Computed values

Mg2YNbO6 (R3), on the lattice of Mg2ScNbO6 by r2SCAN50 -> computed minimum direct energy gap 8.948 eV
K2CdSiSe4 (I-42m) by hybrid DFT (HSE06) -> computed minimum direct energy gap 2.388 eV, orientationally averaged effective hole mass (harmonic average) 1.239 m_0
CaSnSeTe (Pmm2, orthorhombic) by DFT (LDA) -> computed minimum direct energy gap 0.481 eV
In2GaF5 (I4mm, tetragonal), +1% uniaxial strain along [110] by vdW-DF3-opt1 -> computed minimum direct energy gap 2.632 eV
ZnAs (Pbca), at 16 GPa by hybrid DFT (HSE06) (remark: doubtful) -> computed minimum direct energy gap 1.851 eV
Ga2S3 (Imm2) by GW (G₀W₀@r2SCAN) -> computed minimum direct energy gap 3.193 eV [measured: Ga2S3 (Cc): band gap 2.8 eV]
Ag2CdSnSTe3 (Cm), -1% uniaxial strain along [010] by r2SCANh -> computed minimum direct energy gap 0.672 eV
monoclinic tungsten(VI) oxide (P21/c, monoclinic), at 5 GPa by hybrid DFT (HSE06) -> computed minimum direct energy gap 3.302 eV [measured: WO3 (P21/c) at ambient pressure: smallest direct gap 3.5 eV (direct optical gap, photoelectrochemical)]
ScGaO3 (R-3, rhombohedral) by PBEsol0 -> computed minimum direct energy gap 6.999 eV
BaAgBiTe3 (P21/m) by MS2 -> computed minimum direct energy gap 0.842 eV
HgPbF6 (R-3, rhombohedral) by hybrid DFT (HSE06) (remark: doubtful: it relaxed to a cell whose proportions differ from the given one's by over 8%) -> computed minimum direct energy gap 2.961 eV
SeTe2 (P1, triclinic) by HSE06+D3 (remark: doubtful: the cells may differ in a second way, such as a distortion that only some of them made, so their differences needn't come from the stated change) -> computed minimum direct energy gap 1.219 eV
rhombohedral boron nitride, +1.5% biaxial strain in the (0001) plane by DD-RSH-CAM -> computed minimum direct energy gap 7.152 eV [measured: BN (hexagonal (h-BN), P63/mmc): smallest direct gap 6.45 eV (film, doped, 300 K, photocurrent excitation spectroscopy)]
Mg2ZnO3 (Immm, orthorhombic), at 4 GPa by hybrid DFT (HSE06) -> computed minimum direct energy gap 5.569 eV
GaAl2N3 (I-4m2, tetragonal), +0.8% uniaxial strain along [100] by hybrid DFT (HSE06) -> computed minimum direct energy gap 4.534 eV [measured: GaAl2N3 (alloy, P63mc): band gap 4.87 eV (film, optical transmittance and reflectance)]
Sr2AlNbO6 (I4/m), +1.2% uniaxial strain along [110] by hybrid DFT (HSE06) -> computed minimum direct energy gap 4.518 eV
ordered Sc0.4Ga0.2Al0.4N (R3m, rhombohedral), on the lattice of Sc2InAl2N5 by GW (G₀W₀@r2SCAN) -> computed minimum direct energy gap 2.848 eV
LiCu3TiTe4 (P-43m, cubic), +3% biaxial strain in the (111) plane by DFT (PBEsol) -> computed minimum direct energy gap 1.371 eV
IrSbAs (P21/c, monoclinic) by EV93 -> computed minimum direct energy gap 0.922 eV
potassium auride (Fm-3m, cubic) by DFT (LDA) -> computed minimum direct energy gap 1.894 eV
Ca2AlBiO6 (R3, rhombohedral) by hybrid DFT (HSE06) -> computed minimum direct energy gap 3.572 eV
KNaCdTe2 (I-4m2, tetragonal), on the lattice of KNaHgTe2 by hybrid DFT (HSE06) -> computed minimum direct energy gap 1.756 eV
hexagonal chromium disilicide by hybrid DFT (HSE06) -> computed minimum direct energy gap 1.621 eV [measured: smallest direct gap 0.67 eV (optical absorption)]
ordered Mg0.75Zn0.25O (R-3m, rhombohedral) by PBEsol+D3(BJ)+U -> computed minimum direct energy gap 4.301 eV